Calculated properties

PBE+D3(BJ) predicts that In2SeS [R3m] has a lattice parameter a of 3.955 angstrom and a c-axis lattice parameter of 24.62 angstrom.
DFT-PBEsol gives WMoSi$_4$ [C2/m] a lattice parameter a of 8.450 angstrom, a b-axis lattice constant of 3.198 angstrom, a c-axis lattice parameter of 6.396 angstrom, a theoretical density of 8.140 g/cm^3, an average nearest-neighbor distance of 2.592 angstrom and a lattice angle β of the conventional cell of 112.2 degrees.
DFT-PBEsol gives the Mn$_\text{Ag}$ defect in NaCl-type AgCl (1/16 substitution) a lattice parameter a of 5.471 angstrom, a mean distance between the dopant and its 6 nearest neighbours of 2.524 angstrom and a lattice volume change on a per-atom basis of 1.280 %.
DFT-PBEsol gives the Se$_\text{Cl}$ defect in Rb$_2$ClI [P4/mmm] (1/8 substitution) a lattice parameter a of 4.163 angstrom, a c-axis lattice parameter of 8.192 angstrom, a mean distance between the dopant and its 8 nearest neighbours of 3.550 angstrom and a lattice volume change on a per-atom basis of 0.888 %.
DFT-PBE gives Ru$_2$O$_3$ [C2/c] a lattice parameter a of 8.343 angstrom, a b-axis lattice constant of 5.298 angstrom, a c-axis lattice parameter of 5.443 angstrom and a lattice angle β of the conventional cell of 118.0 degrees.
DFT-PBE gives a two-dimensional structure of Hf$_2$Te$_3$S$_3$ a lattice parameter a of 3.760 angstrom, a b-axis lattice constant of 5.458 angstrom and a separation of the outermost nuclei along the surface normal of 6.822 angstrom.
DFT-r2SCAN gives the P$_\text{Se}$ defect in Mg$_2$SSe [P$\bar{4}$m2] (1/8 substitution) a lattice parameter a of 4.069 angstrom, a c-axis lattice parameter of 5.866 angstrom, a mean distance between the dopant and its 4 nearest neighbours of 2.527 angstrom and a lattice volume change on a per-atom basis of -0.165 %.
DFT-PBE gives Hf$_3$ZrN$_4$ [Pm$\bar{3}$m] a lattice parameter a of 4.557 angstrom.
DFT-PBEsol gives the Fe$_\text{Ru}$ defect (next to 4 Ni, 4 Ru and 4 Zr) in ScZrRu$_3$Ni$_3$ [P$\bar{4}$m2] (16.7% Fe doping) a lattice parameter a of 3.824 angstrom, a c-axis lattice parameter of 7.390 angstrom, a mean distance between the dopant and its 12 nearest neighbours of 2.671 angstrom and a lattice volume change on a per-atom basis of -1.109 %.
DFT-r2SCAN gives the In$_\text{Si}$ defect (next to 4 Mo, 5 Si and 1 Ta) in TaWMo$_2$Si$_8$ [Pmmm] (12.5% In doping) a lattice parameter a of 3.237 angstrom, a b-axis lattice constant of 6.587 angstrom, a c-axis lattice parameter of 8.144 angstrom, a mean distance between the dopant and its 10 nearest neighbours of 2.782 angstrom and a lattice volume change on a per-atom basis of 5.878 %.
DFT-PBEsol predicts that the Sn$_\text{Sb}$ defect in Al$_3$InSb$_4$ [P$\bar{4}$3m] (1/16 substitution) has a lattice parameter a of 6.253 angstrom, a mean distance between the dopant and its 4 nearest neighbours of 2.673 angstrom and a lattice volume change on a per-atom basis of 0.046 %.
DFT-PBE predicts that Ti4C3N [R-3m] has a lattice parameter a of 3.050 angstrom and a c-axis lattice parameter of 29.85 angstrom.
DFT-PBE gives a two-dimensional structure of Pt$_4$SSe$_7$ a lattice parameter a of 6.451 angstrom, a b-axis lattice constant of 7.450 angstrom and a separation of the outermost nuclei along the surface normal of 2.655 angstrom.
PBE+D3(BJ) gives the Cl$_\text{S}$ defect (next to 3 Ta) in TaWS$_2$Se$_2$ [P3m1] (1/8 substitution) a lattice parameter a of 3.285 angstrom, a c-axis lattice parameter of 12.42 angstrom, a mean distance between the dopant and its 3 nearest neighbours of 2.554 angstrom and a lattice volume change on a per-atom basis of 0.346 %.
DFT-PBEsol gives HfTiN$_2$ [P4/mmm] a lattice parameter a of 3.104 angstrom, a c-axis lattice parameter of 4.372 angstrom, a theoretical density of 10.03 g/cm^3, an average nearest-neighbor distance of 2.186 angstrom and a minimum nearest-neighbour distance of 2.186 angstrom.
DFT-PBE gives Pb$_3$S$_2$Se [Cmmm] a lattice parameter a of 6.081 angstrom, a b-axis lattice constant of 18.25 angstrom and a c-axis lattice parameter of 6.081 angstrom.
DFT-PBE gives Fe substituting for Ga in GaAlAsSb [Pmm2] (25% Fe) a lattice parameter a of 4.167 angstrom, a b-axis lattice constant of 4.230 angstrom, a c-axis lattice parameter of 5.986 angstrom, a mean distance between the dopant and its 4 nearest neighbours of 2.511 angstrom and a lattice volume change on a per-atom basis of -1.563 %.
DFT-PBEsol predicts that CuV2O6 [P-1] has a lattice parameter a of 3.587 angstrom, a b-axis lattice constant of 4.966 angstrom and a c-axis lattice parameter of 6.729 angstrom. When it is measured, a = 9.168, b = 3.543, c = 6.478 Å (triclinic, crystal structure determination, on the paper's own axes).
PBE+D3(BJ) gives Te substituting for Br in BiBr3 [P-31m] (8.33% Te) a lattice parameter a of 7.171 angstrom, a c-axis lattice parameter of 6.304 angstrom, a mean distance between the dopant and its 2 nearest neighbours of 3.039 angstrom and a lattice volume change on a per-atom basis of -0.573 %.
DFT-PBE gives the Ag$_\text{Sr}$ defect in Sr$_2$TiSnO$_6$ [I4/m] (1/8 substitution) a lattice parameter a of 5.653 angstrom, a c-axis lattice parameter of 8.095 angstrom, a mean distance between the dopant and its 12 nearest neighbours of 2.888 angstrom and a lattice volume change on a per-atom basis of -0.332 %.
r²SCAN+D3(BJ) predicts that Sb substituting for Te in NbWSe2Te2 [P-6m2] (12.5% Sb) has a lattice parameter a of 3.398 angstrom, a c-axis lattice parameter of 14.02 angstrom, a mean distance between the dopant and its 3 nearest neighbours of 2.894 angstrom and a lattice volume change on a per-atom basis of -1.089 %.
DFT-PBEsol gives MgAg$_3$ [I4/mmm] a lattice parameter a of 4.068 angstrom, a c-axis lattice parameter of 8.196 angstrom, a theoretical density of 8.521 g/cm^3, an average nearest-neighbor distance of 2.876 angstrom and a minimum nearest-neighbour distance of 2.876 angstrom.
DFT-r2SCAN predicts that MgSiN$_2$ [R$\bar{3}$m] has a lattice parameter a of 2.826 angstrom and a c-axis lattice parameter of 14.52 angstrom. In the lab, it shows a = 2.838, c = 14.558 Å (powder).
DFT-PBE predicts that SiC [Imm2] has a lattice parameter a of 3.110 angstrom, a b-axis lattice constant of 15.34 angstrom and a c-axis lattice parameter of 4.618 angstrom.
DFT-PBEsol gives the Zr$_\text{Ti}$ defect in TiW$_2$ [P$\bar{3}$m1] (1/9 substitution) a lattice parameter a of 4.448 angstrom, a c-axis lattice parameter of 2.757 angstrom, a mean distance between the dopant and its 8 nearest neighbours of 2.776 angstrom and a lattice volume change on a per-atom basis of 1.107 %.
DFT-PBE predicts that LiCoMnO$_4$ [Imma] has a lattice parameter a of 5.740 angstrom, a b-axis lattice constant of 5.762 angstrom and a c-axis lattice parameter of 8.018 angstrom.
DFT-r2SCAN predicts that KAlMo$_2$O$_8$ [P$\bar{3}$m1] has a lattice parameter a of 5.555 angstrom, a c-axis lattice parameter of 7.002 angstrom, a theoretical density of 3.425 g/cm^3, an average nearest-neighbor distance of 1.858 angstrom and a minimum nearest-neighbour distance of 1.727 angstrom. When it is measured, a = 5.545, c = 7.07 Å and the density is 3.42 g/cm³ (directly measured density).
DFT-PBE predicts that the Se$_\text{P}$ defect (next to 4 Si) in CuSi$_2$P$_3$ [P3m1] (1/12 substitution) has a lattice parameter a of 3.797 angstrom, a c-axis lattice parameter of 9.077 angstrom, a mean distance between the dopant and its 4 nearest neighbours of 2.555 angstrom and a lattice volume change on a per-atom basis of 2.160 %.
DFT-PBE gives the N$_\text{C}$ defect (site 8 of 8) in SiC$_4$ [R3m] (1/32 substitution) a lattice parameter a of 2.760 angstrom, a c-axis lattice parameter of 34.31 angstrom, a mean distance between the dopant and its 4 nearest neighbours of 1.815 angstrom and a lattice volume change on a per-atom basis of -0.833 %.
DFT (LDA) gives the Ge$_\text{Ga}$ defect (6-fold site) in Mg$_2$Ga$_3$AlO$_8$ [Imm2] (1/6 substitution) a lattice parameter a of 5.786 angstrom, a b-axis lattice constant of 5.841 angstrom, a c-axis lattice parameter of 8.168 angstrom, a mean distance between the dopant and its 6 nearest neighbours of 2.012 angstrom and a lattice volume change on a per-atom basis of 1.633 %.
DFT-PBE predicts that Th2S3-type Ti2O3 [Pnma] has a lattice parameter a of 7.876 angstrom, a b-axis lattice constant of 2.850 angstrom, a c-axis lattice parameter of 8.196 angstrom, a theoretical density of 5.189 g/cm^3, an average nearest-neighbor distance of 2.052 angstrom and a minimum nearest-neighbour distance of 1.999 angstrom. When it is measured, a = 7.825, b = 2.851, c = 8.097 Å (powder, X-ray diffraction, on the paper's own axes). When Ti2O3 (trigonal, R-3c) is measured, the density is 4.6 g/cm³.
r²SCAN+rVV10 gives NbWSe$_4$ [P$\bar{3}$m1] a lattice parameter a of 3.383 angstrom and a c-axis lattice parameter of 26.06 angstrom.